Calculated properties

Si4Ge3Sn [C2], Pb substituting for Sn, 1 in 6 by HSE06 → ΔE_sub 0.75 eV
Sn3FeLa [I4mm, No. 107], Ni replacing Fe (NiFe), 1-in-5 replacement by LDA → electronic density of states near the Fermi level (within about 0.4 eV) 0.571 states/eV per atom
TiSi2-type TiGe2, (1 1 0) face, 4.3 Å thick film by PBEsol → electronic density of states near the Fermi level (within about 0.2 eV) 0.525 states/eV per atom
AgNa2P [Cmcm, No. 63], Ca replacing Na (CaNa), 1-in-16 replacement by MS1 → calculated largest spacing between adjacent energy levels near the Fermi level 0.797 eV, calculated energy of the lowest unoccupied state relative to the highest occupied state 0.000 eV
MgLa2Zn3 [P4/mmm] by HSE06 (remark: doubtful: it relaxed to a cell whose proportions differ from the given one's by over 8%) → calculated VBM–CBM gap 0.00 eV
HfTi3CN3 [Pm-3m, No. 221], neutral N vacancy defect (VN), supercell of 32 atoms by r2SCAN → average nearest-neighbor outward relaxation at the defect site 0.080 Å, maximum atomic displacement in the host lattice 0.107 Å
hexagonal BaTiO3 [P63/mmc], V substituting for Ti (site 1 of 2), 1 in 6 by HSE06 (remark: doubtful: the cell's symmetry or starting geometry may have kept it from a lower structure) → calculated largest spacing between adjacent energy levels near the Fermi level 2.201 eV, calculated energy of the lowest unoccupied state relative to the highest occupied state 2.201 eV [observed: undoped BaTiO3 (P4mm): band gap = 3.2 eV]
GaIn4P2As3 [C2, No. 5], (1 0 0) face, 4.7 Å thick film by HSE06 → work function φ 4.24 eV
Ga3AlN3P [R3m], O substituting for N, 1 in 12 by HSE06 (remark: doubtful: the moment doesn't fit the electron count, so bands are partly filled on this k-mesh) → calculated largest spacing between adjacent energy levels near the Fermi level 0.812 eV, calculated energy of the lowest unoccupied state relative to the highest occupied state 0.000 eV, cell spin magnetic moment 0.750 μ_B, maximum local spin moment 0.096 μ_B
Mg3Ba [Fm-3m, No. 225] by PBEsol → electronic density of states near the Fermi level (within about 0.2 eV) 0.769 states/eV per atom
Sn3Ge2S5Se5 [P1, No. 1], Te replacing S (TeS) (site 2 of 5), 1-in-10 replacement by SCAN+rVV10 (remark: doubtful: it includes the strain energy of another functional's geometry) → ΔE_sub 0.80 eV
Zn2Cd2S3Te [Pm, No. 6], neutral S vacancy defect (VS) (site 1 of 3), 32-atom host supercell, chemical potentials taken from the elemental phases by LDA (remark: doubtful: it includes the strain energy of another functional's geometry) → formation energy E_f 3.87 eV